Task: estimate the r²SCAN+rVV10 result for InCuLa<sub>2</sub>S<sub>5</sub> [Cmc2<sub>1</sub>].
Answer: net magnetization 0.00 μ_B/atom

Q: What does DFT-r2SCAN give for Ir<sub>13</sub>O<sub>28</sub> [P2/m]?
A: The volume per atom is 10.7 Å³ per atom.

Task: estimate the DD-RSH-CAM with spin-orbit coupling result for Sb<sub>2</sub>TeS<sub>2</sub> [R3m].
Answer: computed bandgap energy 0.64 eV

Task: estimate the a hybrid's calculation of manganese's light (HSE06 ΔSCF on r²SCAN+U's structure, scaled to measurement) result for HfMgO<sub>3</sub> [R-3].
Answer: luminescence energy of divalent manganese 1.95 eV

Task: estimate the DFT-r2SCAN result for an IrNiCo<sub>2</sub>(010) slab [Cmcm] (remark: on (010), C next to Co, H to Ir).
Answer: energy of dissociatively adsorbed CH<sub>4</sub> with adjacent fragments, using the r²SCAN functional -0.19 eV

Task: estimate the DFT-r2SCAN result for Ru<sub>2</sub>Tl<sub>2</sub>O<sub>7</sub> pyrochlore.
Answer: compression modulus 174 GPa

Task: estimate the HSE06+D3 result for Cs8Li4Ga3AlAs8 [C2].
Answer: net magnetization 0.00 μ_B/atom

Q: What does DFT-HSE06 give for Sc<sub>3</sub>BO<sub>6</sub> [Pnma]?
A: The computed bandgap energy is 6.10 eV.

Q: What does r²SCAN+rVV10 give for BiSnMn<sub>3</sub> [Pnma]?
A: The formation enthalpy is 0.00 eV per atom.

Q: What does DFT-r2SCAN give for LiSc<sub>8</sub>N<sub>4</sub>H<sub>7</sub>F<sub>20</sub> [P1]?
A: The crystallographic density D<sub>x</sub> is 2.79 g/cm^3, the formation energy with respect to competing phases is 35 meV atom⁻¹ and the cohesive energy (E<sub>coh</sub>) is 5.26 eV per atom.

Task: estimate the derived from HSE06, and from the study of a defect (r²SCAN, against HSE06's band edges) result for a Ge-for-As substitution (GeAs) in BiAsO<sub>3</sub> [P-1].
Answer: energy separation between the dopant's acceptor level and the closer band edge 1.28 eV

Task: estimate the DFT-r2SCAN result for the (113) surface of Ti2TaSiB2 [Cmcm].
Answer: vacuum work function 4.35 eV